## Mg10TlIn in C2
revTPSS results
remark: doubtful: it includes the strain energy of another functional's geometry
formation energy: -0.04 eV per atom

## MgZn3O4 in P3m1, +1.6% uniaxial strain along [1-100], other dimensions held
WC results
m_e*: 0.21 mₑ

## La5Pb3 in P63/mcm
PBE results
near-Fermi-level density of states (DOS, window half-width ≈ 0.4 eV): 1.083 states/eV per atom

## CoNi2Pd in Cmmm
PBE results
average volume per atom: 12.2 Å3/atom

## Cs3BrI2 in I4/mmm, -2.25% biaxial strain in the (001) plane
PBEsol results
remark: without LO-TO splitting
top zone-centre optical mode: 83 1/cm

## low quartz (silicon(IV) oxide), -3% biaxial strain in the (0001) plane
non-SCC DFTB (tight binding) results
average volume per atom: 11.6 Å3/atom
experiment: unstrained SiO2 (P3221): volume = 12.56 Å³/atom (diffraction)

## SiGe in Iba2, +3.6% biaxial strain in the (001) plane, other dimensions held
MACE-MPA-0 (machine-learned potential) results
strain-induced change in total energy: 24.24 meV/atom
average in-plane stress (tensile positive): 5.014 GPa

## Cu2Bi2PNCl2 in R3m, at 1.5 GPa
rVV10 results
average volume per atom: 20.2 Å3/atom

## Ba3TiO5 in I4/mcm, -1% biaxial strain in the (110) plane
PBE results
remark: doubtful
hole effective mass (harmonic mean over directions): 1.238 mₑ

## Pb2MgMoO6 in I4/m
HSE06@PBE results
theoretical smallest valence-to-conduction band gap at the same k-point: 3.649 eV

## ZrTaTi2Si4 in Cmmm, -2.25% biaxial strain in the (001) plane, other dimensions held
PBEsol results
near-Fermi-level density of states (DOS, window half-width ≈ 0.2 eV): 0.543 states/eV per atom
strain-induced change in total energy: 14.32 meV/atom
average in-plane stress (tensile positive): -6.749 GPa

## Ni3Ag3Sn2 in Pm, +2.4% biaxial strain in the (001) plane
WC results
near-Fermi-level density of states (DOS, window half-width ≈ 0.2 eV): 0.471 states/eV per atom
strain-induced change in total energy: 8.801 meV/atom
average in-plane stress (tensile positive): 3.545 GPa

## La2Zr2O7 in Fd-3m, +3% uniaxial strain along [001]
RPBE results
m_e*: 1.11 mₑ

## AgFeOSe in R3m
PBE results
formation energy: -0.30 eV per atom

## ordered W0.5Mo0.5N in Pmm2, -3% biaxial strain in the (100) plane
PBE results
strain-induced change in total energy: 44.66 meV/atom
average in-plane stress (tensile positive): -24.15 GPa

## ordered HfSe0.75S0.75Te0.5, 2D sheet
PBE+D3(BJ) results
nearest-neighbor distance averaged over all atoms: 2.624 Å
z_max − z_min of the atomic positions: 9.637 Å
lattice parameter a: 3.705 Å
lattice parameter b: 6.426 Å
mean distance d_avg of the 6 nearest atoms from the Hf site: 2.673 Å

## NbP in I41md, +1.5% biaxial strain in the (110) plane
AM05 results
average volume per atom: 15.8 Å3/atom

## cassiterite (tin(IV) oxide), +3% uniaxial strain along [001], other dimensions held
PBEsol results
remark: without LO-TO splitting
top zone-centre optical mode: 701 1/cm
experiment: unstrained SnO2 (rutile, P42/mnm): highest zone-centre phonon = 782 cm⁻¹ (single crystal, B2g)

## ordered ZnSe0.4Te0.6 in I-4m2, +3% uniaxial strain along [001]
LDA results
average volume per atom: 25.7 Å3/atom

## KPbCl3 in Pm-3m
PBE results
formation energy: -1.45 eV per atom

## ordered Y2Hf0.5Zr0.5SiO7 in Cm
LDA results
average volume per atom: 13.9 Å3/atom

## akimotoite (magnesium metasilicate)
LDA results
theoretical smallest valence-to-conduction band gap at the same k-point: 6.029 eV
experiment: MgSiO3 (enstatite, Pbca): band gap = 8.8 eV (300 K, normal-incidence specular reflectance)

## 4H-carborundum, +1% biaxial strain in the (0001) plane, other dimensions held
LDA results
strain-induced change in total energy: 3.899 meV/atom
average in-plane stress (tensile positive): 6.043 GPa

## AuCu3-type YSn3 in Pm-3m, -3.6% uniaxial strain along [111], other dimensions held
optB88-vdW results
remark: doubtful
near-Fermi-level density of states (DOS, window half-width ≈ 0.2 eV): 0.504 states/eV per atom